Computed values

At the MACE-MPA-0+D3(BJ) (machine-learned potential) level, SrGeP2O8 [C2/m] shows a mean atomic volume of 12.4 Å3/atom. Measurements on SrGeP2O8 (C2/c) find a volume of 12.17 Å³/atom (293 K, diffraction). According to LDA, ZrTi3Sb2P2 [P3m1] (remark: doubtful: it includes the strain energy of another functional's geometry) has a ΔE_f of -1.05 eV per atom. At the PBEsol level, Hf₂ZrPtS₈ [C2/m, monoclinic] shows a frequency of the lowest Γ-point optical mode (negative values denote imaginary frequencies) of -107.1 cm^-1. According to HSE06, Zr₂TaNbO₈F₂ [P2, monoclinic] (+2.25% biaxial strain in the (001) plane, other dimensions held) (remark: without LO-TO splitting) has a top zone-centre optical mode of 894 cm^-1. At the PBEsol level, Mo₂RuAl₃ [P6₃/mmc, hexagonal] shows a mean atomic volume of 14.3 Å3/atom. At the r2SCAN level, Pd₂SSe [P4̄m2, tetragonal] shows a mean atomic volume of 20.3 Å3/atom. According to HSE06, K₂Na₂SiO₄ [C2/m, monoclinic] has a calculated E_g of 1.95 eV. At the r2SCAN level, Sc₂TiN₃ [P3̄m1, trigonal] shows a ΔE_f of -2.12 eV per atom. According to r2SCAN, CsNdO₂ [R3̄m, rhombohedral] has a mean atomic volume of 20.0 Å3/atom. When CsNdO2 (P63/mmc) is measured, the volume is 20.03 Å³/atom (diffraction). At the TM level, CsCP [R3m, rhombohedral] shows a direction-averaged hole mass m_h (harmonic mean) of 1.784 m_0. According to AK13, Sr3VO4 [P2/c] has a largest on-site spin moment of 2.755 μB. At the LAK level, CdCoS₂ [P4̄m2, tetragonal] (remark: not the ground state) shows a CBM effective mass of 1.05 m_0. At the HSE12s level, Y2VCu3 [R-3m] (on the lattice of Y2VIr3) shows a DOS within ~0.2 eV of E_F of 0.463 states/eV per atom, a spin polarization around the Fermi energy of -29.45 % and a largest on-site spin moment of 2.831 μB. According to LDA, BiSbAs2 [R3m] has a mean atomic volume of 26.7 Å3/atom. At the HSE06 level, BaScGeF [P4/nmm, tetragonal] shows a frequency of the lowest Γ-point optical mode (negative values denote imaginary frequencies) of 52.02 cm^-1. At the HSE06 level, LuInNb₂O₈ [Cm, monoclinic] shows a mean atomic volume of 14.5 Å3/atom. According to PBEsol, V₃C₂N [C2/m, monoclinic] (remark: doubtful: it relaxed to a cell whose proportions differ from the given one's by over 8%) has a DOS within ~0.4 eV of E_F of 0.608 states/eV per atom and a maximum phonon frequency at Γ (simulation cell) of 734.2 cm^-1. At the HSE06 level, α-germanium(II) telluride [R3m, rhombohedral] (+1.5% shear strain between [0001] and [1-100]) shows a mean NN distance of 2.809 angstrom, a shortest Ge nearest-neighbour distance of 2.809 angstrom and a longest Ge–X distance (X = first-shell neighbor) of 3.309 angstrom. At the PBEsol level, Mg₂ZnS₂Se [Cmc2₁, orthorhombic] shows a mean atomic volume of 22.5 Å3/atom. According to r2SCAN, YCuSTe [R3̄m, rhombohedral] (remark: doubtful) has a CBM effective mass of 0.59 m_0. At the LDA level, Ir4As4Te3Se [R3] (remark: doubtful: it includes the strain energy of another functional's geometry) shows an excess enthalpy over a mechanical mixture of P213 IrAsTe and P213 IrAsSe of 19.85 meV per atom. At the WC level, Ca₃BN₃ [P4/mmm, tetragonal] shows a ΔE_f of -1.19 eV per atom. According to HSE06, GaAl₄AsSb₄ [R3m, rhombohedral] (-3% biaxial strain in the (0001) plane) has a calculated E_g of 0.59 eV. At the PBEsol level, ReCu₄In [F4̄3m, cubic] (remark: without LO-TO splitting) shows a top zone-centre optical mode of 364 cm^-1. At the rVV10 level, MgTlI₃ [P2₁/m, monoclinic] shows a ΔE_f of -1.17 eV per atom. At the PET-OMat-S (machine-learned potential) level, MgHgSe2 [P-4m2] (+2.4% biaxial strain in the (001) plane) shows a frequency of the lowest Γ-point optical mode (negative values denote imaginary frequencies) of 42.66 cm^-1, a Tr(κ_L)/3 at room temperature of 1.772 W m-1 K-1, a κ_L (⊥ c, 300 K) of 2.077 W m-1 K-1, a lattice contribution to the c-axis thermal conductivity at room temperature of 1.163 W m-1 K-1 and an orientation-averaged phonon thermal conductivity at room temperature for isotopically pure material of 1.793 W m-1 K-1. According to PBEsol, Ge₇C₃ [Imm2, orthorhombic] (remark: without LO-TO splitting) has a top zone-centre optical mode of 598 cm^-1. At the HSE06 level, CsRb₂Ir₃S₆ [Cm, monoclinic] (+2% biaxial strain in the (001) plane) shows a mean atomic volume of 22.1 Å3/atom. At the PBEsol level, SrPd₂Al₃ [P6/mmm, hexagonal] shows a K_0 of 96 GPa. According to OFR2, Mo2P3 [P-6m2] (+2.25% biaxial strain in the (0001) plane) has a mean atomic volume of 16.0 Å3/atom. According to LDA, Li₃Ga [Fm3̄m, cubic] (-2.4% biaxial strain in the (110) plane) has a calculated E_g of 0.00 eV. According to CAM-B3LYP, Ba₂AgAuO₄ [C2/m, monoclinic] has a mean atomic volume of 18.1 Å3/atom.